## trigonal Sb2GaAs3 [No. 156]
PW91 results
remark: doubtful: it includes the strain energy of another functional's geometry
ΔEf: 0.04 eV/atom

## rhombohedral NaMoO3 [No. 167]
PW91 results
electronic DOS in a window of about ±0.2 eV centered on the Fermi energy: 0.218 states/eV per atom

## tetragonal Pb2TiHfO6 [No. 123]
PBE results
remark: doubtful
average volume per atom: 13.5 Å^3/atom

## Li4GeO4 [P-1]
PBE results
average electron effective mass: 0.59 mₑ

## trigonal Zr2HfC3 [No. 164], at the lattice parameters of Zr2TiC3
r²SCAN+rVV10 results
calculated band gap: 0.00 eV

## rhombohedral MgZnO2 [No. 166], ε_biax = -4.5% in the (0001) plane
PBEsol+U results
average volume per atom: 8.9 Å^3/atom

## cubic NiCuAl [No. 216], at the lattice parameters of RuCuAl
PBEsol results
average nearest-neighbor distance ⟨dNN⟩: 2.427 angstrom
mean distance between the nickel site and the 4 closest atoms: 2.427 angstrom

## cubic TlO4I [No. 216]
HSE06@PBE results
calculated smallest valence-to-conduction band gap at the same k-point: 4.748 eV

## rhombohedral CdPbSSe [No. 160], +1.5% (11-20) biaxial strain, out-of-plane dimension fixed
PBEsol results
directional harmonic mean hole mass ⟨1/mh*⟩⁻¹: 0.428 mₑ
strain energy: 4.332 meV atom⁻¹
average in-plane stress (tensile positive): 2.049 GPa

## Ga2SeS, sheet, +1% biaxial strain in its plane
HSE06@PBE results
remark: doubtful
CBM depth below vacuum: 3.49 eV

## rhombohedral AlGa3O6 [No. 146], ε_biax = +1.6% in the (10-10) plane
HSE06@PBE results
calculated band gap: 4.80 eV
measured: Al0.5Ga1.5O3 (alloy, monoclinic beta, C2/m): band gap = 5.15 eV (film, XPS energy loss onset)

## orthorhombic TiNbO4 [No. 44]
PBE results
average volume per atom: 18.5 Å^3/atom

## tetragonal NaLaTi2O6 [No. 121]
PBEsol results
calculated smallest valence-to-conduction band gap at the same k-point: 2.084 eV

## orthorhombic IrNiGeSi [No. 31], shear strain of +4.5% between the [010] and [001] directions
PBEsol results
electronic DOS in a window of about ±0.2 eV centered on the Fermi energy: 0.195 states/eV per atom
strain energy: 11.76 meV atom⁻¹
shearing stress: 6.025 GPa

## cubic ZrCo2 [No. 227], ε_biax = +0.5% in the (001) plane
PET-OMat-S (machine-learned potential) results
strain energy: 0.505 meV atom⁻¹
average in-plane stress (tensile positive): 1.161 GPa

## tetragonal SnSi4Ge5 [No. 82]
AM05 results
average volume per atom: 23.0 Å^3/atom

## K2BaGeO4 [I-4], at 12 GPa
PET-OMat-S (machine-learned potential) results
average volume per atom: 16.3 Å^3/atom

## tetragonal CoNiAl2 [No. 123], P = 6 GPa
rSCAN results
electronic DOS in a window of about ±0.2 eV centered on the Fermi energy: 0.478 states/eV per atom
average Fermi velocity: 4.242 10⁵ m/s

## orthorhombic NiCrO4 [No. 63]
LDA results
calculated band gap: 0.00 eV

## B27-TiB
LDA results
electronic DOS in a window of about ±0.2 eV centered on the Fermi energy: 0.503 states/eV per atom

## α-SnO [No. 129]
r²SCAN+rVV10 results
ΔEf: -1.43 eV/atom
measured: formation enthalpy = -70.7 kcal/mol

## cubic Ta3Al [No. 223]
r2SCAN results
average volume per atom: 17.4 Å^3/atom

## hexagonal EuVSi3 [No. 194]
PBE+U results
length of lattice vector a: 6.051 angstrom
unit cell dimension c: 5.622 angstrom

## rhombohedral Co3NiSi4 [No. 146]
LDA results
average volume per atom: 10.4 Å^3/atom